Simulation summary

orthorhombic W2MoO9 in #65 | GGA-PBE | shear modulus (Hill average): 109.1 GPa | Young's modulus (Hill average): 269.9 GPa
tetragonal V2NbMo2C5 in #139 | PET-MAD-S 1.6 (machine-learned potential) | shear modulus (Hill average): 137.7 GPa | Young's modulus (Hill average): 351.4 GPa | elastic constant C11: 425.9 GPa | elastic constant C12: 252.8 GPa | elastic constant C13: 107.9 GPa | elastic constant C33: 563.3 GPa
wurtzite gallium(III) antimonide | PET-OMAD-S (machine-learned potential) | shear modulus (Hill average): 26.39 GPa | Young's modulus (Hill average): 66.85 GPa | elastic constant C11: 85.11 GPa | elastic constant C12: 34.04 GPa | elastic constant C13: 22.77 GPa | elastic constant C33: 99.86 GPa; vs measured: GaSb (F-43m): shear modulus 34.2 GPa (isotropic average of measured elastic constants); GaSb (cubic, F-43m): Young's modulus 76 GPa (298 K)
orthorhombic Ag2CdTl in #25 | PET-MAD-S 1.6 (machine-learned potential) | shear modulus (Hill average): 14.84 GPa | Young's modulus (Hill average): 40.70 GPa | Poisson's ratio (Hill average): 0.371 | longitudinal speed of sound in a polycrystal: 2.596 km/s | transverse speed of sound in a polycrystal: 1.175 km/s | elastic Debye temperature: 144.0 K
trigonal Ga2AlBi3 in #164 | PET-OMAD-S (machine-learned potential) | shear modulus (Hill average): 4.12 GPa | Young's modulus (Hill average): 12.00 GPa | elastic constant C11: 46.65 GPa | elastic constant C12: 45.56 GPa | elastic constant C13: 40.36 GPa | elastic constant C33: 82.57 GPa
hexagonal La6AgIn in #187 | MACE-MPA-0 (machine-learned potential) | shear modulus (Hill average): 10.40 GPa | Young's modulus (Hill average): 28.41 GPa | elastic constant C11: 47.67 GPa | elastic constant C12: 28.79 GPa | elastic constant C13: 28.53 GPa | elastic constant C33: 52.28 GPa
rhombohedral Li3Ru3PdO8 in #166 | PET-OMat-S (machine-learned potential) | shear modulus (Hill average): 23.85 GPa | Young's modulus (Hill average): 66.33 GPa | elastic constant C11: 155.9 GPa | elastic constant C12: 114.7 GPa | elastic constant C13: 63.77 GPa | elastic constant C33: 131.2 GPa
orthorhombic In2AlN2As in #44 | PET-MAD-S 1.6 (machine-learned potential) | shear modulus (Hill average): 45.49 GPa | Young's modulus (Hill average): 119.8 GPa | Poisson's ratio (Hill average): 0.317 | Vickers hardness (empirical estimate): 6.869 GPa | longitudinal speed of sound in a polycrystal: 5.428 km/s | transverse speed of sound in a polycrystal: 2.809 km/s
orthorhombic HfZr3O8 in #21 | MACE-MPA-0 (machine-learned potential) | shear modulus (Hill average): 35.00 GPa | Young's modulus (Hill average): 97.69 GPa | Poisson's ratio (Hill average): 0.396 | longitudinal speed of sound in a polycrystal: 6.120 km/s | transverse speed of sound in a polycrystal: 2.541 km/s | elastic Debye temperature: 348.5 K
cubic indium monoantimonide in #225, lattice fixed to that of InAs | SevenNet-l3i5 (machine-learned potential) | shear modulus (Hill average): 23.39 GPa | Young's modulus (Hill average): 65.75 GPa | elastic constant C11: 236.9 GPa | elastic constant C12: 55.80 GPa | elastic constant C44: 4.78 GPa; vs measured: unstrained InSb (zincblende, F-43m): shear modulus 24.2 GPa (isotropic polycrystal average), Young's modulus 61.9 GPa (isotropic polycrystal average)
SnGe in P63mc | WC | shear modulus (Hill average): 31.48 GPa | Young's modulus (Hill average): 78.77 GPa | energy relative to the P-3m1 structure: -80.95 meV/atom | Poisson's ratio (Hill average): 0.251 | Vickers hardness (empirical estimate): 4.754 GPa | longitudinal speed of sound in a polycrystal: 4.168 km/s
tetragonal Sr2PH in #123 | PET-MAD-S 1.6 (machine-learned potential) | shear modulus (Hill average): 27.86 GPa | Young's modulus (Hill average): 68.42 GPa | elastic constant C11: 90.77 GPa | elastic constant C12: 30.17 GPa | elastic constant C13: 8.55 GPa | elastic constant C33: 101.4 GPa
LuTeF in R-3m | SevenNet-l3i5 (machine-learned potential) | shear modulus (Hill average): 21.91 GPa | Young's modulus (Hill average): 58.25 GPa | elastic constant C11: 94.35 GPa | elastic constant C12: 50.18 GPa | elastic constant C13: 27.86 GPa | elastic constant C33: 111.2 GPa
tetragonal Ga3AlSb4 in #115 | GGA-PBEsol | shear modulus (Hill average): 30.81 GPa | Young's modulus (Hill average): 77.32 GPa | elastic constant C11: 99.09 GPa | elastic constant C12: 20.53 GPa | elastic constant C13: 38.16 GPa
trigonal Ta3Nb4VC4 in #156 | MACE-MPA-0 (machine-learned potential) | shear modulus (Hill average): 107.8 GPa | Young's modulus (Hill average): 284.4 GPa | elastic constant C11: 450.2 GPa | elastic constant C12: 171.6 GPa | elastic constant C13: 165.3 GPa | elastic constant C33: 459.2 GPa
metallic silver | EAM (force field) | shear modulus (Hill average): 29.82 GPa | Young's modulus (Hill average): 81.67 GPa | elastic constant C11: 124.7 GPa | elastic constant C12: 93.77 GPa | elastic constant C44: 46.22 GPa | Poisson's ratio (Hill average): 0.369; vs measured: shear modulus 30.3 GPa (293 K, isotropic aggregate), Young's modulus 80 GPa (fcc), C11 122 GPa (cubic, single crystal, 298 K, adiabatic), C12 89.7 GPa (single crystal, 293 K, isothermal), C44 46 GPa (fcc, single crystal), Poisson's ratio 0.36 (polycrystal, 298 K)